- hexagonal SiSn (P6_3mc), at 2 GPa: PBEsol relative enthalpy ΔH vs. the I-4m2 polymorph -51.57 meV atom⁻¹
- orthorhombic TiCrCN (Pmmm): PBEsol first-shell Cr bond distance (max.) 2.103 Å
- Ag3Bi (Pm-3m): LDA volume per atom 19.0 A^3/atom
- FeCo6Pt (P4/mmm), +1.5% biaxial strain in the (110) plane: EAM (force field) volume per atom 11.7 A^3/atom
- 4H-SrMnO3 (P63/mmc), -1.5% biaxial strain in the (0001) plane: PBE (remark: not the ground state) maximum local spin moment 2.664 μ_B, strain energy 4.921 meV atom⁻¹, average of the two in-plane principal stresses (tension taken as positive) -4.214 GPa; vs measured: unstrained SrMnO3 (cubic perovskite, Pm-3m): ordered moment 2.6 μB (for Mn)
- trigonal BAl5N5P (P3m1): PBEsol (remark: doubtful) electron band mass 0.64 m_e
- trigonal Ni3Pt2Ge2Si3 (P3m1), at 3 GPa: PBEsol volume per atom 14.7 A^3/atom
- trigonal HfSiC2 (P3m1): PBE (remark: doubtful: it includes the strain energy of another functional's geometry) ΔEf -0.08 eV atom⁻¹
- orthorhombic Pd3TaTi2Ge3 (Amm2), -1.5% biaxial strain in the (100) plane: PET-OMat-S (machine-learned potential) volume per atom 15.9 A^3/atom
- tetragonal In3Sc3YN7 (I4mm): PBE (remark: doubtful: the gap is so narrow that the bands may be inverted) hole eff. mass (directional harmonic avg.) 0.364 m_e
- Ni4InGe (P-6m2): PET-OMat-S (machine-learned potential) elastic constant C44 17.11 GPa, polycrystalline Poisson's ratio ν (Hill average) 0.405, polycrystalline longitudinal sound velocity 4.711 km s⁻¹, vt (polycrystal) 1.886 km s⁻¹, Debye temperature from elastic constants 271.0 K
- rhombohedral Cu4CdS5 (R3m): PET-OMAD-S (machine-learned potential) (remark: without LO-TO splitting) maximum zone-center phonon frequency (no LO-TO splitting) 327 cm⁻¹
- trigonal Ag3CsO2 (P-3m1): PBE mean high-frequency relative permittivity 4.075, static refractive index n(0) averaged over directions 2.019
- Sc3Al2N5 (Immm), -1% biaxial strain in the (001) plane: PET-OMat-S (machine-learned potential) volume per atom 10.3 A^3/atom
- NaAu2 (Fd-3m): MACE-MPA-0 (machine-learned potential) polycrystalline shear modulus in the Voigt-Reuss-Hill approximation 21.82 GPa, Hill-averaged Young's modulus 58.10 GPa, elastic constant C11 77.55 GPa, elastic constant C12 47.50 GPa, elastic constant C44 28.01 GPa, polycrystalline Poisson's ratio ν (Hill average) 0.332
- hexagonal Ga2La (P6/mmm), on the lattice of YGa2: PBEsol N(E) within ~0.2 eV of EF 0.637 states/eV per atom, average vF 4.235 10⁵ m/s, elastic constant C11 235.6 GPa, elastic constant C12 67.91 GPa, elastic constant C13 93.08 GPa, elastic constant C44 89.04 GPa
- SrAl2ZrO6 (P4/mmm), at 6 GPa: PBEsol (V − V0)/V0 -2.691 %
- orthorhombic Al3CuNiRu (Cmcm): r2SCAN+rVV10 volume per atom 12.8 A^3/atom
- trigonal Ti3WCN3 (P3m1), +1.5% uniaxial strain along [11-20]: PBE N(E) within ~0.2 eV of EF 0.682 states/eV per atom, strain energy 3.137 meV atom⁻¹, uniaxial stress (tension positive) 6.454 GPa
- fcc Ni, at 3 GPa: PBEsol a 3.447 Å, theoretical density 9.520 g/cm^3, mean distance to the closest neighbouring atom 2.437 Å, shortest Ni nearest-neighbour distance 2.437 Å, first-shell Ni bond distance (max.) 2.437 Å, (V − V0)/V0 -1.370 %; vs measured: Ni (fcc, Fm-3m) at ambient pressure: a = 3.524 Å, density 8.9 g/cm³ (298 K)
- tetragonal W3SeO12 (P4mm), at 4 GPa: PBE (remark: doubtful) N(E) within ~0.4 eV of EF 0.084 states/eV per atom
- Sr2ZrRuO6 (P4/mcc): SevenNet-0 (machine-learned potential) highest Γ-point phonon frequency of the simulation cell 773.2 cm⁻¹, relative energy vs. I4/m ordering 21.45 meV atom⁻¹
- orthorhombic BiCuF4 (Cmmm): RPBE (remark: doubtful: it relaxed to a cell whose proportions differ from the given one's by over 8%) ΔEf -1.90 eV atom⁻¹
- hexagonal-diamond Ge, +3.6% biaxial strain in the (0001) plane: LAK volume per atom 25.9 A^3/atom; vs measured: unstrained Ge (Fd-3m): volume 22.63 Å³/atom (298 K, diffraction)
- vacancy-ordered double perovskite SnRb2Cl6, +1.5% uniaxial strain along [110]: PBEsol mean high-frequency relative permittivity 2.945, static refractive index n(0) averaged over directions 1.716; vs measured: unstrained SnRb2Cl6 (Fm-3m): refractive index 1.658 (at 589 nm)
- monoclinic Al3Ni3PtCo (Pm), +2.25% shear strain between [001] and [010]: PBEsol N(E) within ~0.2 eV of EF 0.588 states/eV per atom, strain energy 1.889 meV atom⁻¹, shear stress component 2.261 GPa
- cubic ZrAs (Fm-3m): LDA+SOC N(E) within ~0.2 eV of EF 0.515 states/eV per atom, average vF 7.202 10⁵ m/s
- Al4Te2SeS (P3m1), at 2 GPa: PET-OMat-S+D3(BJ) (machine-learned potential) volume per atom 25.0 A^3/atom
- A15 AuNb3, -3% uniaxial strain along [111]: PBEsol volume per atom 17.2 A^3/atom; vs measured: unstrained AuNb3 (Pm-3n): volume 17.73 Å³/atom (diffraction)
- wurtzite GaP (P6_3mc): r2SCAN volume per atom 20.2 A^3/atom; vs measured: GaP (F-43m): volume 20.24 Å³/atom (diffraction)
- rhombohedral TaTiC2 (R-3m), +2% uniaxial strain along [0001]: PBEsol calculated band gap 0.00 eV
- rock-salt PbTe (Fm-3m), +1% biaxial strain in the (001) plane, other dimensions held: TASK calculated band gap 1.62 eV; vs measured: unstrained PbTe (rock salt, Fm-3m): band gap 0.32 eV (300 K, earlier experiment)